Q: What does rev-vdW-DF2 give for Ag₂O₆PdTi (space group C2/m)?
A: The formation energy is -1.00 eV per atom.

Task: estimate the r2SCAN+rVV10 result for 2H-AgGaO2 (space group P63/mmc).
Answer: density 7.35 g/cm^3, energy above the lowest-energy combination of other phases -67 meV per atom and atomisation energy per atom 4.44 eV per atom

Q: What does DFT (PBEsol) give for mixed CN/N-terminated Si(111) (CN:N = 2:1) (remark: counted from the hydrogen-terminated face)?
A: The induced surface stress Δσ_s is 5.87 N/m.

Q: What does HSE06 with charge correction, with the valence edge from PBE+U shifted to HSE06 give for the calcium–phosphorus complex in 8 nm thick Al₂Ga₁₇In₁₇N₃₆?
A: The E_t − E_v is 0.8401 eV.

Q: What does DFT (PBEsol) give for the Au–Si–GaAs(110) junction with 3 atomic planes of Si?
A: The log10 of the gap-state density at midgap is 13.71 per eV and cm² and the separation work is 2.50 J m⁻².

Q: What does learned potential, on a structure that it relaxed and DFT didn't give for the (0001) surface of Ir3Pt (space group R-3m)?
A: The E_ads(N) (MLIP relaxation and energy) is 0.22 eV, the E_ads(O) (MLIP relaxation and energy) is 0.97 eV and the difference in adsorption energies E_ad(N) − E_ad(O) predicted by an ML potential on its own relaxed structures is -0.75 eV.

Q: What does DFT (r2SCAN) give for RhTe (space group R-3m)?
A: The formation energy is -0.17 eV per atom.

Q: What does DFT (r2SCAN) give for a PtTh(010) slab (space group Cmcm)?
A: The r2SCAN molecular adsorption energy of CH₄ is -0.19 eV.

Task: estimate the r2SCAN+rVV10 result for Ba₂CaF₆ (space group P2₁/c).
Answer: calculated bandgap energy 7.69 eV

Task: estimate the DFT (r2SCAN) result for PbFCl-type ClEuO.
Answer: cell volume per atom 17.8 Å³/atom
Experiment gives it a volume of 17.54 Å³/atom (diffraction).

Q: What does DFT (r2SCAN) give for GaIrSn (space group P4/nmm)?
A: The net magnetization is 0.00 μB per atom.

Q: What does the learned potential PET-MAD (on structures that it relaxed and DFT didn't) give for Na3ScBr6 (space group P21/c) (ion: Na, by: vacancy)?
A: The sodium vacancy migration energy E_m (machine-learning interatomic potential) is 0.54 eV and the MLIP migration energy for three-dimensional vacancy-mediated Na diffusion is 0.54 eV.

Q: What does our DFT code (r2SCAN) give for a sample of MoS₂ with 10^18.5 P and 10^16.6 O dopant atoms per cubic centimeter that was grown at 1100 °C (anion share 0.65, hydrogen pressure 10^−4 bar) before annealing at 600 °C (remark: hydrogen from H2 or its compound with the anion, whichever gives it the lower chemical potential)?
A: The log₁₀(p/cm⁻³) is 17.95, the acceptor level E_A is 0.109 eV and the thermodynamic supersaturation is -0.216 eV.

Q: What does DFT (PBE) give for Co₃FeNi₂ (space group Pmm2)?
A: The density is 8.79 g/cm^3, the energy above the lowest-energy combination of other phases is 36 meV per atom, the atomisation energy per atom is 4.93 eV per atom and the total DOS at the Fermi energy is 1.02 per eV per atom.

Q: What does our DFT code (PBE) give for Cu/Ru(0001), 80 °C, 100 Pa (remark: counted from water less hydrogen)?
A: The ΔE(O*) is 0.66 eV.

Q: What does r2SCAN+rVV10 give for Sc2CI2 (space group R-3m)?
A: The net magnetization is 0.00 μB per atom.

Task: estimate the DFT (r2SCAN) result for kyawthuite (BiO₄Sb).
Answer: formation energy -1.52 eV per atom

Q: What does DFT (r2SCAN) give for a Ba₁₂Ni₇(12-32) slab (space group R-3m)?
A: The workfunction is 2.31 eV.

Task: estimate the hybrid DFT (HSE06) result for α-F₄PbSn (space group P4/nmm).
Answer: calculated direct band gap 4.46 eV
Experimentally, F4PbSn (fluorite, Fm-3m) has a band gap of 3.5 eV (quenched to room temperature).

Q: What does hybrid DFT (HSE06) give for Rb3Ag3As2 (space group R-3m)?
A: The calculated direct band gap is 1.91 eV.

Task: estimate the DFT (r2SCAN) result for Au₂PtTh (space group Pmmn).
Answer: formation energy -0.84 eV per atom

Q: What does our DFT code (r2SCAN) give for the Ca–Si–GaP(110) junction with 3 atomic planes of Si?
A: The n-type barrier height φ_Bn is 1.27 eV.

Task: estimate the r2SCAN+rVV10 result for Cu₅KTe₄ (space group I4mm).
Answer: cell volume per atom 22.1 Å³/atom

Q: What does DFT (PBE) give for FeY₂ (space group I4/mcm)?
A: The largest local moment is 1.76 μB, the magnetization is 0.00 T, the magnitude of the spin polarisation of the Fermi-level density of states is 0.0 % and the energy change from FM to the most stable non-FM ordering is -14.9 meV per magnetic atom.

Task: estimate the r2SCAN+rVV10 result for ullmannite-type PdSSb.
Answer: net magnetization 0.00 μB per atom

Task: estimate the DFT (r2SCAN) result for NiPdBi2 (space group Pmma).
Answer: density 11.55 g/cm^3, energy above the lowest-energy combination of other phases 34 meV per atom, atomisation energy per atom 3.46 eV per atom and total DOS at the Fermi energy 0.48 per eV per atom

Task: estimate the VASP (PBEsol) result for AlSb, doped with 10^20.7 cm⁻³ Zn, grown at 900 °C with anion share 0.6 (remark: in holes, at the solubility limit).
Answer: log10 doping limit (cm⁻³) 20.59

Q: What does r2SCAN+rVV10 give for CuTe2I (space group P21/c)?
A: The net magnetization is 0.00 μB per atom.

Task: estimate the r2SCAN+rVV10 result for CaF₆Pt (space group R-3).
Answer: density 5.21 g/cm^3, energy above the lowest-energy combination of other phases -84 meV per atom and atomisation energy per atom 4.31 eV per atom
As measured, it has a density of 4.86 g/cm³ (LiSbF6 type, powder).

Task: estimate the DFT (r2SCAN) result for AlSnZr (space group P4/nmm).
Answer: net magnetization 0.00 μB per atom

Q: What does hybrid DFT (HSE06) give for MgMoO₆Sr₂ (space group I4/m)?
A: The calculated direct band gap is 3.58 eV.
In experiments on it, the band gap is 2.7 eV (powder, diffuse reflectance).

Q: What does DFT (r2SCAN) give for a HfP₂(111) slab (space group Pnma)?
A: The workfunction is 4.31 eV.